First-principles data

Experiment gives undoped NaBiTi2O6 (alloy, R3c) a band gap of 3.26 eV (diffuse reflectance). At the r²SCAN level, a neutral bismuth vacancy defect in sodium bismuth titanate (NaBiTi$_2$O$_6$) (R3) (40-atom simulation cell) shows a computed widest gap in the density of states around E$_F$ of 1.614 eV and a computed electronic gap between occupied and empty levels of 0.376 eV.
At the PBE level, ordered Sn$_{0.5}$Ge$_{0.5}$O$_2$ (Cmmm) shows a mean atomic volume of 11.2 Å^3/atom.
According to PBEsol, a (100)-oriented PbCaH$_4$ surface (Pmn2$_1$) (5.4-Å-thick slab) has an electron affinity χ of 2.55 eV.
At the rev-vdW-DF2 level, a sheet of WSSe (Cm) (N = 2 layers) (remark: doubtful) shows an electron affinity χ of 3.94 eV.